{"compound": "thortveitite-type yttrium disilicate", "method": "DFT-LDA", "mean electron mass [electron masses]": 0.53}
{"compound": "intermetallic NbMoCu6", "space_group": "No. 187", "method": "PET-MAD-S 1.6 (machine-learned potential)", "remark": "without LO-TO splitting", "top optical phonon [cm⁻¹]": 258}
{"compound": "chromium oxide Cr3O", "space_group": "No. 163", "method": "DFT (PBE)", "density of states within about 0.4 eV of the Fermi level [states/eV per atom]": 1.128}
{"compound": "ordered MoS1.25Se0.75", "space_group": "No. 8", "method": "PBE+D3(BJ)", "calculated smallest direct gap [eV]": 1.312}
{"compound": "strontium hafnium ruthenium oxide Sr2HfRuO6", "space_group": "No. 87", "system": "+1.2% uniaxial strain along [110]", "method": "SevenNet-l3i5 (machine-learned potential)", "energy relative to the unstrained cell [meV/atom]": 1.397, "uniaxial stress, positive in tension [GPa]": 2.810}
{"compound": "low quartz (silica)", "method": "DFT (PBEsol)", "lowest optical phonon at the zone centre (negative if imaginary) [cm⁻¹]": 121.5, "mean electronic relative permittivity": 2.481, "long-wavelength refractive index (mean over directions)": 1.575, "birefringence (extraordinary less ordinary index)": 0.009, "expt.": "electronic permittivity = 2.4 (α-quartz), refractive index = 1.55 (quartz, average index), size of the birefringence = 0.009 (quartz (amethyst), single crystal)"}
{"compound": "8H-silicon carbide", "system": "-3% uniaxial strain along [0001]", "method": "DFT (r2SCAN)", "hole mass (harmonic mean over directions) [m_e]": 0.510, "energy relative to the unstrained cell [meV/atom]": 17.11, "uniaxial stress, positive in tension [GPa]": -17.91, "expt.": "unstrained SiC (6H, P63mc): hole mass = 1 m_e"}
{"compound": "Ag4AlVO6", "space_group": "F222", "method": "DFT (PBE)", "volume [Å³ per atom]": 12.4}
{"compound": "niobium phosphide", "space_group": "No. 216", "method": "PET-MAD-S 1.6 (machine-learned potential)", "volume [Å³ per atom]": 21.7}
{"compound": "CaZnGeSe3", "space_group": "No. 174", "method": "DFT (r2SCAN)", "lowest optical phonon at the zone centre (negative if imaginary) [cm⁻¹]": -141.0}
{"compound": "lithium cadmium oxide LiCdO2", "space_group": "No. 166", "method": "SevenNet-l3i5 (machine-learned potential)", "volume [Å³ per atom]": 11.4}
{"compound": "NiAsO3", "space_group": "No. 161", "method": "SevenNet-l3i5 (machine-learned potential)", "remark": "not the ground state", "bulk modulus [GPa]": 156}
{"compound": "intermetallic MnNi4Co5", "space_group": "No. 156", "system": "-3% uniaxial strain along [1-100]", "method": "MEAM (force field)", "volume [Å³ per atom]": 11.0}
{"compound": "SnReS2Se2", "space_group": "No. 156", "method": "PBE+D3(BJ)", "density of states at the Fermi level [states/eV per atom]": 0.481}
{"compound": "yttrium orthoaluminate", "space_group": "No. 155", "method": "MACE-MPA-0 (machine-learned potential)", "volume [Å³ per atom]": 11.7, "expt.": "YAlO3 (P63/mmc): volume = 12.34 Å³/atom (diffraction)"}
{"compound": "TaSiCSn", "space_group": "No. 25", "system": "-2.4% biaxial strain in the (001) plane", "method": "DFT (PBE)", "volume [Å³ per atom]": 16.6}
{"compound": "B2 AlNi", "space_group": "No. 221", "system": "+3% biaxial strain in the (111) plane", "method": "EAM (force field)", "energy relative to the unstrained cell [meV/atom]": 21.18, "mean in-plane stress, positive in tension [GPa]": 9.423}
{"compound": "InAl2N3", "space_group": "Cmc21", "system": "+2% biaxial strain in the (001) plane, other dimensions held", "method": "DFT (r2SCAN)", "mean electron mass [electron masses]": 0.26}
{"compound": "HfSiC2", "space_group": "No. 156", "system": "-1% biaxial strain in the (11-20) plane", "method": "DFT (PBE)", "calculated band gap [eV]": 0.87}
{"compound": "zinc-blende BP", "space_group": "F-43m", "method": "DFT (PBE)", "bulk modulus [GPa]": 163, "expt.": "bulk modulus = 173 GPa"}
{"compound": "hexagonal diamond Si", "space_group": "P63/mmc", "system": "-0.5% uniaxial strain along [1-100]", "method": "DFT (PBEsol)", "lattice constant a [Å]": 3.813, "lattice constant c [Å]": 6.331, "density [g/cm³]": 2.333, "mean distance to the nearest neighbour [Å]": 2.343, "shortest distance from Si to its first shell of neighbours [Å]": 2.343, "longest distance from Si to its first shell of neighbours [Å]": 2.365, "expt.": "unstrained Si (Fd-3m): density = 2.3283 g/cm³ (293 K); unstrained Si (δ, hP4, P63/mmc): a = 3.8, c = 6.28 Å (metastable, decompressed from β-Si)"}
{"compound": "ordered In0.75Al0.25N", "space_group": "No. 160", "system": "on the lattice of In3GaN4", "method": "GFN1-xTB (tight binding)", "bulk modulus [GPa]": 80}
{"compound": "Ta4CBr", "space_group": "No. 99", "method": "SCAN", "calculated band gap [eV]": 0.00}
{"compound": "2H-tungsten ditelluride", "space_group": "No. 194", "method": "optB86b-vdW", "mean electron mass [electron masses]": 0.42}
{"compound": "brizziite (sodium antimonate)", "method": "DFT (PBEsol)", "volume [Å³ per atom]": 13.2, "expt.": "volume = 12.92 Å³/atom (diffraction)"}
{"compound": "TiS2", "system": "sheet", "method": "hybrid DFT (HSE06)", "calculated band gap [eV]": 0.75}
{"compound": "TaSi5C6", "space_group": "No. 157", "method": "DFT (PBE)", "volume [Å³ per atom]": 11.1}
{"compound": "TaS2", "system": "sheet, -2% biaxial strain in its plane", "method": "DFT (PBE)", "density of states within about 0.2 eV of the Fermi level [states/eV per atom]": 0.734, "energy relative to the unstrained cell [meV/atom]": 13.76, "mean in-plane stress, positive in tension [N/m]": -3.443}
{"compound": "Al4Se3S", "space_group": "P3m1", "system": "-1.5% biaxial strain in the (0001) plane", "method": "PBE+D3(BJ)", "remark": "without LO-TO splitting", "top optical phonon [cm⁻¹]": 480}
{"compound": "cerium cadmium mercury oxide Ce2CdHgO6", "space_group": "No. 155", "system": "+3.6% biaxial strain in the (11-20) plane", "method": "DFT (PBEsol)", "remark": "doubtful", "hole mass (harmonic mean over directions) [m_e]": 3.212}
{"compound": "Cu", "space_group": "Fm-3m", "method": "WC", "volume [Å³ per atom]": 11.3, "expt.": "volume = 11.83 Å³/atom (diffraction)"}
{"compound": "Pb2ZrTiO6", "space_group": "R3m", "method": "mBJ", "mean electron mass [electron masses]": 1.84}